{"compound": "W5Ru3", "space_group": "P4/mmm", "method": "HSEsol", "calculated band gap Eg [eV]": 0.00}
{"compound": "CaCl2", "space_group": "R-3m", "method": "HSE06+D3(BJ)", "calculated band gap Eg [eV]": 6.74, "observed": "CaCl2 (Pnnm): band gap = 10.5 eV (single crystal, XPS and quantum yield)"}
{"compound": "PtPd2", "space_group": "P-3m1", "method": "HSE06", "calculated band gap Eg [eV]": 0.00}
{"compound": "Bi2Te3", "space_group": "Pnma", "method": "HSE06+D3(BJ)", "calculated band gap Eg [eV]": 0.80, "observed": "Bi2Te3 (rhombohedral tetradymite, R-3m): band gap = 0.13 eV (earlier experiments)"}
{"compound": "Ga4As3Sb", "space_group": "I-42m", "method": "BEEF-vdW", "calculated band gap Eg [eV]": 0.00, "observed": "GaAs0.75Sb0.25 (alloy, F-43m): band gap = 1.08 eV (film, 300 K, photoemission)"}
{"compound": "La3NbO7", "space_group": "Cmcm", "method": "B3LYP", "calculated band gap Eg [eV]": 4.76, "observed": "La3NbO7 (phase not stated): band gap = 3.9 eV (powder)"}
{"compound": "GaAlAs2", "space_group": "Pmm2", "method": "DD-PBE0", "calculated band gap Eg [eV]": 1.61}
{"compound": "Mg3ZnGe2O8", "space_group": "R-3m", "method": "PBEsol", "calculated band gap Eg [eV]": 2.35}
{"compound": "Na2LiBi", "space_group": "P6_3/mmc", "system": "cell parameters taken from Na2LiSb", "method": "LDA (VWN)", "remark": "doubtful: the gap is so narrow that the bands may be crossed or inverted", "calculated band gap Eg [eV]": 0.08}
{"compound": "rhombohedral BN", "system": "+1.5% isotropic strain within the (0001) plane", "method": "rMS-RPBEl", "calculated band gap Eg [eV]": 4.41, "observed": "unstrained BN (3-layer polytype, R3m): optical gap = 5.95 eV (8 K, micro-photoluminescence)"}
{"compound": "CdCN2", "space_group": "R-3m", "system": "+1.5% uniaxial strain parallel to [1-100]", "method": "HSE06@PBE", "calculated band gap Eg [eV]": 3.50}
{"compound": "AgTlGeSe4", "space_group": "I-4", "system": "on the lattice of AgInGeSe4", "method": "PBEsol0", "calculated band gap Eg [eV]": 1.68}
{"compound": "LuScTe2BrCl", "space_group": "Pmm2", "method": "HSE06+D3", "calculated band gap Eg [eV]": 1.35}
{"compound": "MoCr7", "space_group": "I4/mmm", "method": "SCAN", "calculated band gap Eg [eV]": 0.00}
{"compound": "Pt2As", "space_group": "Immm", "system": "on the lattice of Ni2As", "method": "HSEsol", "calculated band gap Eg [eV]": 0.00}
{"compound": "BeZn3S4", "space_group": "P-43m", "system": "+1.6% uniaxial strain parallel to [001]", "method": "r2SCAN+D3(BJ)", "calculated band gap Eg [eV]": 3.42}
{"compound": "TaSe2", "space_group": "R-3m", "system": "-0.75% uniaxial strain parallel to [11-20]", "method": "r2SCAN+D3(BJ)", "calculated band gap Eg [eV]": 0.00, "observed": "unstrained TaSe2 (P63/mmc): band gap = 0 eV (a metal, no gap)"}
{"compound": "C40 TaGe2", "method": "HSEsol", "calculated band gap Eg [eV]": 0.00, "observed": "band gap = 0 eV (C40, a metal, no gap)"}
{"compound": "Zr3Ru3Ir3Al2In", "space_group": "Imm2", "method": "TASK", "remark": "doubtful: the gap is so narrow that the bands may be crossed or inverted", "calculated band gap Eg [eV]": 0.02}
{"compound": "Cu2AsTe", "space_group": "P-6m2", "system": "cell parameters taken from Pd2AsTe", "method": "HSE06", "calculated band gap Eg [eV]": 0.00}
{"compound": "CuPdSn8", "space_group": "C222", "method": "HISS", "calculated band gap Eg [eV]": 0.00}
{"compound": "NiSnO2", "space_group": "P6_3/mmc", "method": "BLYP", "remark": "not the ground state", "calculated band gap Eg [eV]": 0.00}
{"compound": "Ba4As2BrI", "space_group": "R-3m", "method": "LDA", "calculated band gap Eg [eV]": 1.27}
{"compound": "InAl2P2Sb", "space_group": "Cm", "system": "+2.4% uniaxial strain along [100], other dimensions held", "method": "PBEsol", "calculated band gap Eg [eV]": 0.92}